Simulation summary

PBEsol run on tetragonal Zr2PtNi in No. 123 finished: volume per atom = 17.1 Å^3/atom
MACE-MPA-0 (machine-learned potential) run on rhombohedral CaCo2ZrO6 in No. 155 finished: volume per atom = 10.5 Å^3/atom
PBEsol run on trigonal CuBiS2 in No. 156 finished: lattice parameter a = 3.819 Å, c lattice constant = 7.131 Å, crystal density = 6.208 g cm⁻³, mean nearest-neighbour distance = 2.381 Å, minimum first-shell distance around Bi = 2.757 Å, longest Bi–X distance (X = first-shell neighbor) = 2.766 Å [measured: CuBiS2 (emplectite, Pnma): density 6.38 g/cm³ (298 K)]
vdW-DF2 run on zinc-blende indium phosphide in No. 216 finished: volume per atom = 29.0 Å^3/atom [measured: volume 25.03 Å³/atom (diffraction)]
PBEsol run on triclinic Ba3B6Ge2O16 in No. 2, -1% biaxial strain in the (001) plane finished: longest O–X distance (X = first-shell neighbor) = 1.505 Å, lattice strain Δd/d0 of the (001) planes = 0.539 %
PBEsol run on hexagonal BaTl2 in No. 194 (remark: doubtful) finished: D(E) averaged from about 0.2 eV below to about 0.2 eV above EF = 0.197 states/eV per atom
LDA run on GeSn5N8 in Pm finished: volume per atom = 15.3 Å^3/atom
r²SCAN run on tetragonal Ag6InSi in No. 123, +1.5% biaxial strain in the (001) plane finished: lattice strain Δd/d0 of the (001) planes = -2.139 %